Computed values

1. GaNbSe2Te2 (space group P-6m2): DFT-LDA (remark: doubtful: it includes the strain energy of another functional's geometry) enthalpy of formation -0.3 eV/atom
2. ordered Ca0.5Ba0.5HfO3 (space group P4/mmm): GGA-PBE (remark: doubtful) hole effective mass (harmonic mean over directions) 1.257 m0
3. gamma-SnF2 (space group P41212), +1% biaxial strain in the (001) plane: PBE0@PBE theoretical smallest valence-to-conduction band gap at the same k-point 5.569 eV
4. 1T-VSe2 (space group P-3m1), keeping the PtSe2 lattice: LDA (VWN) magnetic moment per atom 0.4 Bohr magnetons per atom
5. ordered Cd0.5Hg0.5Se0.25S0.25Te0.5 (space group Pmm2), biaxially strained by -1.5% in the (010) plane: PBE+D4 theoretical energy gap 0.0 eV
6. gallium oxide (Ga2O3) (space group R-3), keeping the Al2O3 lattice: SevenNet-0 (machine-learned potential) elastic stiffness constant C44 79.56 GPa, isotropic Poisson ratio (VRH) 0.344, polycrystalline P-wave velocity 7.898 km s⁻¹, polycrystalline transverse sound velocity 3.849 km s⁻¹, θD from the mean sound velocity 615.0 K; vs expt.: unstrained Ga2O3 (C2/m): Debye temperature 562 K (single crystal, from elastic constants measured by resonant ultrasound spectroscopy); unstrained Ga2O3 (β, C2/m): Poisson's ratio 0.295 (single crystal)
7. In2GaN3 (space group P3m1): DFT-LDA average volume per atom 14 Å³ per atom
8. ordered AlP0.25As0.5Sb0.25 (space group Pm): PET-OMAD-S (machine-learned potential) average volume per atom 24 Å³ per atom